According to r2SCAN meta-GGA, a neutral Au vacancy in Hf2Au (I4/mmm) (under -0.75% of biaxial strain in the (001) plane, 27-atom cell, Hf-rich) has a defect formation energy of 0.9 eV.
At the PBE+D3(BJ) level, a sheet of Bi4S3Te3 (Cm) (1 layer) shows a mean distance to the nearest neighbour of 2.907 Å, a height between the outermost atoms of 7.336 Å, a lattice constant a of 4.167 Å and a lattice constant b of 7.194 Å.
According to PBE+D3(BJ), Cl substituting for O (next to 1 Al and 2 Ga) in GaAlO3 (Cm) (1 in 18) has a computed widest gap near the Fermi level of 2.312 eV and a computed gap between filled and empty levels of 0.000 eV. In experiments on GaAlO3 (alloy, R-3c), the band gap is 6.45 eV (film, XPS energy-loss onset).
At the DFT (PBE) level, substitutional antimony on the silicon site (next to 4 C) in Si2CGe (R3m) (1 in every 16 substituted) shows a lattice constant a of 3.553 Å, a lattice constant c of 35.27 Å, a mean distance from the doped site to its 4 nearest neighbours of 2.323 Å and a change in volume per atom of 4.799 %.
According to RPBE, neutral titanium on the strontium site in tausonite (strontium titanium trioxide) (40 atoms/cell) has a computed widest gap near the Fermi level of 1.800 eV and a computed gap between filled and empty levels of 0.000 eV. As measured, undoped SrTiO3 (cubic perovskite, Pm-3m) has a band gap of 3.25 eV.
At the r2SCAN meta-GGA level, hexagonal zinc monoselenide (11-20) (6.1 Å slab) shows an ionization potential of 6.2 eV. In the lab, ZnSe (phase not stated) shows an ionisation energy of 6.82 eV (photothreshold).
According to revPBE+D3(BJ), SnGe3 (11-20) (R3m) (6.4-Å-thick slab passivated with hydrogen) has an electron affinity of 3.6 eV.
At the PET-OMat-S+D3(BJ) (machine-learned potential) level, a neutral In vacancy (site 1 of 3) in In3GaN4 (P3m1) (32-atom cell, from the pure elements) shows a defect formation energy of 6.2 eV.
According to HSE06@PBE, a sheet of Si2CO2 (I-4m2) (3 layers) has a computed smallest direct gap of 4.053 eV.
According to DFT-LDA, a neutral indium-site vacancy (site 1 of 4) in In4GaAlAs6 (P1) (36 atoms/cell) has a mean outward shift of the defect site's first shell of neighbours of -0.409 Å and a largest shift of a host atom of 0.462 Å.
According to vdW-DF-C09, a free-standing 2D crystal of InSbSe3 (C2/m) (2L) has a work function of 5.6 eV.
According to DFT (PBE), Li4AgCuSb2 (11-20) (R3m) (4.6 Å slab) has an electron affinity of 2.9 eV.
At the DFT (PBE) level, S substituting for P in Cu3Zn3P4 (P-43m) (25% S) shows a density of states within about 0.4 eV of the Fermi level of 0.364 states/eV per atom.
According to DFT (PBE), wurtzite cadmium monosulfide has a volume of 26 Å³ per atom. Experiment gives it a volume of 25.12 Å³/atom (diffraction).
At the DFT (PBEsol) level, a (11-20) slab of indium mononitride (InN) (5.3 Å slab) shows an electron affinity of 4.9 eV. Experimentally, InN (P63mc) has an electron affinity of 5.8 eV (approximate value).
At the optB88-vdW level, LiC6 (10-10) (P6/mmm) (7.5 Å slab) shows a density of states within about 0.2 eV of the Fermi level of 0.305 states/eV per atom.
According to PBE+D3(BJ), Cu3Ti-type Cu3Sn (100) (6.4 Å slab) has a work function of 4.6 eV.
According to DFT (PBEsol), neutral lithium on the tin site in lithium trichlorostannate (LiSnCl3) (R3c) (30-atom supercell, elemental reference states) (remark: doubtful: it includes the strain energy of another functional's geometry) has a defect formation energy of -0.3 eV.
According to rSCAN, a sheet of Hf2TiS6 (C2/m) (2 layers) has an ionization potential of 6.5 eV.
At the SevenNet-l3i5 (machine-learned potential) level, Sc3AlN4 (C2/m) shows a bulk modulus of 205 GPa.
At the DFT (PBEsol) level, the (10-10) surface of PtTe (P63/mmc) (14.6 Å film) shows a mean distance to the nearest neighbour of 2.766 Å, a distance between the film's outermost nuclei of 13.14 Å and a shortest distance between two atoms of 2.751 Å.
At the DFT (PBEsol) level, a neutral Zn-on-Li antisite (site 4 of 4) in Li4Rh2ZnPb (R3m) (32-atom cell) shows a mean outward shift of the defect site's first shell of neighbours of -0.013 Å and a largest shift of a host atom of 0.220 Å.
At the DFT (PBEsol) level, the (100) surface of VCo3 (I4/mmm) (5.2 Å film) (remark: doubtful) shows a work function of 4.7 eV.
According to GLLB-SC, Al2GaP3 (Cmc21) has a computed band gap of 2.8 eV.
At the PET-OMAD-S (machine-learned potential) level, MnP-type palladium monosilicide (100) (Pnma) (11.1 Å slab) shows a surface energy of 1.7 J/m².
At the HSEsol level, K5Ba2Sb3 (100) (I4/mmm) (11.6 Å slab) shows an ionization potential of 2.7 eV.
According to optB86b-vdW, PbSnSe2Te (R3m) (remark: doubtful: it includes the strain energy of another functional's geometry) has an energy of formation of -0.3 eV per atom.
According to revPBE, ZrSiC2 (11-20) (R3m) (9.9 Å slab) has an ionization potential of 3.5 eV.
At the DFT (PBE) level, Ag2TaSbO6 (R-3) shows a volume of 12 Å³ per atom.
According to HSEsol, W3MoS5Te2Se (Pm) has a computed band gap of 1.4 eV.
According to r2SCAN meta-GGA, S substituting for N in AlN (F-43m) (1 in 27) has a computed widest gap near the Fermi level of 3.736 eV and a computed gap between filled and empty levels of 0.000 eV. When undoped AlN (zincblende, F-43m) is measured, the band gap is 5.4 eV (0 K).
According to PBE+D3(BJ), a free-standing 2D crystal of AlB3N2P2 (Cm) (1-layer) has a computed smallest direct gap of 2.341 eV.